Hf7W6O30 (P3); DFT (LDA); E_f: -3.09 eV atom⁻¹
LiNi3C (Pm-3m); MS-PBEl; E_f: 0.03 eV atom⁻¹
Cs3RbOI2 (#71); MACE-MPA-0 (machine-learned potential); E_f: -1.44 eV atom⁻¹
YAsSb (P4/nmm); DFT-HSE06 (remark: doubtful: it includes the strain energy of another functional's geometry); E_f: -0.88 eV atom⁻¹
Mn2PdNi3 (#10); RPA@PBEsol (remark: doubtful: it includes the strain energy of another functional's geometry); E_f: -0.12 eV atom⁻¹
CdI3 (#5); DFT-r2SCAN; E_f: -0.71 eV atom⁻¹
copper(I) vanadate (Cu3VO4) (#121); DFT-r2SCAN; E_f: -1.38 eV atom⁻¹
B2 indium phosphide; MS0; E_f: 0.52 eV atom⁻¹ [lab value: InP (F-43m): formation enthalpy = -75 kJ/mol, or -0.39 eV/atom (298 K, thermochemical tables)]
IrRuRh4Ni2Al8 (#44); PET-OMat-S (machine-learned potential); E_f: -0.91 eV atom⁻¹
Pb3HgS2Se2 (#160); mBEEF (remark: doubtful: it includes the strain energy of another functional's geometry); E_f: -0.37 eV atom⁻¹
BeSiAs2 (#38); DFT-HSE06; E_f: -0.24 eV atom⁻¹
Mg3Cd4Se7 (#160); DFT-r2SCAN; E_f: -1.06 eV atom⁻¹